DFT results

* K4ZnBeO4 (space group I222): DFT (r2SCAN) atomic volume 15.3 A^3/atom
* B2 Lu3 N3 Ni2 (space group I4/mmm, no. 139): DFT (r2SCAN) atomic volume 11.3 A^3/atom
* Al2 Pd2 Sr1 (space group I4/mmm, no. 139): DFT (r2SCAN) atomic volume 20.6 A^3/atom
* Ca1 Mg2 Pd1 (space group Cmcm, no. 63): DFT (r2SCAN) atomic volume 23.1 A^3/atom
* Br3 Cu1 I3 Li5 (space group P31m, no. 157): r2SCAN+D4 atomic volume 27.7 A^3/atom
* Li1 S2 Sc1 (space group P-3m1, no. 164): r2SCAN+rVV10 atomic volume 17.8 A^3/atom
* Ba(BH4)2 (space group Fm-3m): DFT (r2SCAN) atomic volume 9.5 A^3/atom
* Li2BaTiTe4 (space group I-42m): DFT (r2SCAN) atomic volume 33.1 A^3/atom
* K1 P2 Pd1 Rb1 (space group Cmcm, no. 63): r2SCAN+rVV10 atomic volume 26.4 A^3/atom
* silver aluminate (space group I-42d, no. 122): hybrid DFT (HSE06) atomic volume 12.7 A^3/atom; vs experimental value: AgAlO2 (P63/mmc): volume = 11.09 Å³/atom (diffraction)
* La4 Lu1 (space group R-3m, no. 166): DFT (r2SCAN) atomic volume 36.2 A^3/atom
* Li5TiB4 (space group R-3m): DFT (r2SCAN) atomic volume 13.4 A^3/atom
* Zr6RuSb2 (space group P-6): DFT (r2SCAN) atomic volume 22.1 A^3/atom
* Au1 La1 Sb2 (space group P4/nmm, no. 129): DFT (r2SCAN) atomic volume 26.5 A^3/atom; vs experimental value: volume = 25.66 Å³/atom (diffraction)
* Hf3 Li2 N4 O1 (space group Immm, no. 71): DFT (r2SCAN) atomic volume 11.0 A^3/atom
* B1 La1 N2 (space group P-6, no. 174): DFT (r2SCAN) atomic volume 15.4 A^3/atom; vs experimental value: B1 La1 N2 (P-1): volume = 12.64 Å³/atom (diffraction)